Ge_{As} in ZnSiPAs (space group I2_12_12_1, No. 24) (1 in 8) was studied in r²SCAN, where its calculated widest DOS gap near the Fermi level E_F equals 1.025 eV and its calculated HOMO-LUMO gap equals 0.000 eV.

A 2D slab of Nb2Sn3S7Se3 (space group Cm, No. 8) (1 layer) was studied in r²SCAN, where its CBM depth below vacuum equals 5.6 eV.

a (001)-oriented Pd8InGa2 surface (space group Immm, No. 71) (12.1 Å film) was studied in HSEsol, where its calculated band-gap energy equals 0.0 eV.

Within HSE06+D3(BJ), Se_{W}^0 in WSSe (space group Pnnm, No. 58) (24-atom cell, from the pure elements) (remark: doubtful: it includes the strain energy of another functional's geometry) is found to have a formation energy of 5.9 eV.

Within HSE, a (100)-oriented BaPd2InGe surface (space group P4/nmm, No. 129) (9.0 Å film) (remark: doubtful) is found to have a N(E) within ~0.2 eV of E_F of 0.609 states/eV per atom.

Within PET-MAD-S 1.6 (machine-learned potential), a neutral C vacancy (next to 3 Hf and 3 Ti) in TiHf2C2N (space group P3m1) (24-atom cell, from the pure elements) is found to have a formation energy of 1.9 eV.

Ga_{Mg}^0 (next to 8 Mg and 4 Sn) in Mg6GaSn (space group P4/mmm, No. 123) (32-atom cell) was studied in r²SCAN, where its N(E) within ~0.4 eV of E_F equals 0.353 states/eV per atom.

When Ag (Fm-3m) is measured, the mean surface energy is 1.14 J/m². a (11-20)-oriented 4H-silver surface (7.2 Å film) was studied in HSE03 (remark: doubtful: it includes the strain energy of another functional's geometry), where its surface energy equals 0.9 J m-2.

a (11-20)-oriented ScInS2 surface (space group R-3m, No. 166) (3.7 Å film) was studied in GGA-PBEsol, where its calculated band-gap energy equals 1.9 eV.

Experimentally, In2S3 (I41/amd) has a formation enthalpy of -0.74 eV/atom (298 K, thermochemical tables). In2S3 (space group Imm2) was studied in PET-MAD-S 1.6+D3(BJ) (machine-learned potential), where its enthalpy of formation equals -0.8 eV per atom.

Na_{Al} in rhombohedral perovskite LAO (1 in 8) was studied in GGA-PBEsol (remark: doubtful: the moment doesn't fit the electron count, so bands are partly filled on this k-mesh), where its total magnetization of the cell equals 1.866 μB and its maximum spin magnetic moment on a single atom equals 0.103 μB.

Li_{Zn} in Mg6ZnAl (space group C2/m, No. 12) (1 in 4) was studied in HSE, where its N(E) within ~0.4 eV of E_F equals 0.315 states/eV per atom.

HfTiSe4 (space group Pc, No. 7) was studied in HSE, where its cell volume per atom equals 21 Å^3/atom.

A sheet of Hf4ZrS5Se5 (space group Cm) (2 layers) was studied in optB88-vdW (remark: doubtful), where its CBM depth below vacuum equals 5.4 eV.

The (010) surface of Cu2TeSe3 (space group Cc) (5.7 Å film) was studied in GGA-PBEsol (remark: doubtful: the gap is so narrow that the bands may be crossed or inverted), where its calculated band-gap energy equals 0.1 eV.

Within r2SCAN+SOC, As substituting for Si (site 2 of 4) in TiNi3Si8 (space group C2/m) (1 in 24) (remark: doubtful: it includes the strain energy of another functional's geometry) is found to have a ΔE_sub of 0.9 eV.

Within PBEsol+DMFT, Ba2TiMnSe6 (space group P-3m1, No. 164) is found to have a maximum dynamically screened moment of a d shell in the paramagnetic state of 2.978 μB and an instantaneous d-shell moment (maximum over sites) of 3.244 μB.

S_{N} (site 2 of 5) in Sr3Ga3N5 (space group P-1, No. 2) (1 in 20) was studied in r²SCAN, where its a-axis length equals 6.008 Å, its cell parameter along the b axis equals 7.297 Å, its cell parameter along the c axis equals 8.781 Å, its average nearest-neighbor distance at the 2-coordinate dopant site equals 2.355 Å and its relative change in mean atomic volume equals 3.472 %.

Within BEEF-vdW, V_{Te}^0 (site 1 of 3) in Sb2SSeTe (space group P1, No. 1) (30-atom cell, from the pure elements) (remark: doubtful: it includes the strain energy of another functional's geometry) is found to have a formation energy of 0.8 eV.

SrRuAlO6 (space group P312, No. 149) was studied in MACE-MPA-0 (machine-learned potential), where its elastic stiffness constant C44 equals 25.92 GPa, its polycrystalline Poisson's ratio ν (Hill average) equals 0.334, its polycrystalline longitudinal elastic wave velocity v_l equals 5.489 km s⁻¹, its polycrystalline transverse sound velocity equals 2.744 km s⁻¹ and its Debye temperature Θ_D from the average sound velocity equals 383.3 K.

Ag_{Pd} in SrPdSi (space group P2_13, No. 198) (1 in 16) was studied in GGA-PBEsol, where its ΔE_sub equals 1.3 eV.

a (110)-oriented antifluorite rubidium monoxide surface (space group Fm-3m, No. 225) (19.0 Å film) was studied in TM, where its calculated direct gap E_g,dir equals 0.833 eV.

A (0001)-oriented film of YbAl2Ge2 (about 14 Å thick, with Cd for the outermost Al) was studied in r²SCAN, where its electron work function equals 4.2 eV.

a (100)-oriented Nb3Si2 surface (space group P4/mbm, No. 127) (16.8 Å film) was studied in r2SCAN+SOC, where its electron work function equals 4.3 eV.